Calculated properties

At the PBEsol level, MnMo₃P₄ (space group P6̄m2, #187) (under an applied pressure of 7.5 GPa) shows a magnetization M of 0.00 Bohr magnetons per atom. According to PET-MAD-S 1.6 (machine-learned potential), In₂GaAsSb₂ (space group C2, #5) (C2 ordered phase, 56% dissimilar pairs) has a volume per atom of 25.0 Å³/atom. At the r2SCAN level, FeCo₅Pd₂ (space group P3m1, #156) shows a magnetization M of 1.54 Bohr magnetons per atom. At the PET-OMat-S (machine-learned potential) level, GaAgTe₂ (space group P4̄2₁m, #113) shows a volume per atom of 26.8 Å³/atom. In experiments on GaAgTe2 (I-42d), the volume is 29.51 Å³/atom (diffraction). According to SevenNet-0 (machine-learned potential), Ba₂PdHgO₄ (space group P4/mmm, #123) has a formation energy of -1.56 eV/atom. At the LDA level, ordered ScIn₀.₅Al₀.₅O₃ (space group R3, #146) (remark: doubtful: it includes the strain energy of another functional's geometry) shows a formation energy of -3.21 eV/atom. According to MEAM (force field), MnFe₂ (space group Cmme, #67) has a minimum optical phonon frequency ω_min at the Γ point (imaginary modes negative) of 51.25 cm-1. According to MACE-MPA-0 (machine-learned potential), ordered In₀.₅Ga₀.₅AlS₃ (space group R3, #146) has an elastic constant C44 of 23.31 GPa, a Poisson's ratio (Voigt–Reuss–Hill average) of 0.342, a vL (polycrystal) of 5.810 km s⁻¹, a transverse sound velocity vt of the polycrystalline aggregate of 2.846 km s⁻¹ and a ΘD (elastic) of 356.0 K. According to optB88-vdW, cubic perovskite BaSnO₃ (remark: doubtful: the gap is so narrow that the bands may be crossed or inverted) has a computed minimum direct energy gap of 0.521 eV. Measurements on it find a smallest direct gap of 3.1 eV (cubic perovskite, single crystal, optical transmission). At the PBE level, LiAlO₂ (space group Cmmm, #65) shows a formation energy of -2.69 eV/atom. As measured, LiAlO2 (P41212) has a formation enthalpy of -1190 kJ/mol (298 K, Kubaschewski's thermochemical tables). According to r2SCAN+D3(BJ), NbWSe₄ (space group P3̄m1, #164) ((0001) plane strained biaxially by -1.6%) has a relative change in the (0001) interplanar spacing of 0.556 %. According to MACE-MPA-0 (machine-learned potential), LaAs₃O₈ (space group Cm, #8) has a volume per atom of 13.7 Å³/atom. According to PBE, a nanosheet of GeO has a mean nearest-neighbour (NN) spacing of 1.961 Å, a geometric thickness (center to center of the outermost atoms) of 2.222 Å, an a-axis length of 3.003 Å, a cell length b of 4.646 Å and a mean O-site bond distance (CN = 3) of 1.962 Å. According to PBE, hexagonal LaCl3 (space group P63/m) (+3.6% biaxial strain in the (0001) plane) (remark: without LO-TO splitting) has a top zone-centre optical mode of 232 cm-1. In the lab, unstrained LaCl3 (P63/m) shows a highest zone-centre phonon of 217 cm⁻¹ (Raman scattering). According to Tersoff (force field), SiGe (space group P3m1) (at 4 GPa) has a volume per atom of 20.4 Å³/atom. At the PET-MAD-S 1.6 (machine-learned potential) level, SnPbGeSi₃N₈ (space group Pm, #6) ((001) plane strained biaxially by +2%) shows a volume per atom of 13.0 Å³/atom.